Experimentally, PtSe2 (P-3m1) has a volume of 20.18 Å³/atom (diffraction). 1T-PtSe2 [P-3m1, no. 164] was studied in r2SCAN+rVV10, where its atomic volume equals 21.2 A^3/atom.